DFT results

Within PBE+D3(BJ), hafnium diselenide [Pa3̄] is found to have a compression modulus of 91 GPa.

Within HSE06@PBE, Bi₂Cl₈Hg₃S₂ [C2/m] is found to have a calculated energy gap of 3.98 eV. Experimentally, Bi2Cl8Hg3S2 (C2/m) has a band gap of 3.26 eV (optical measurement).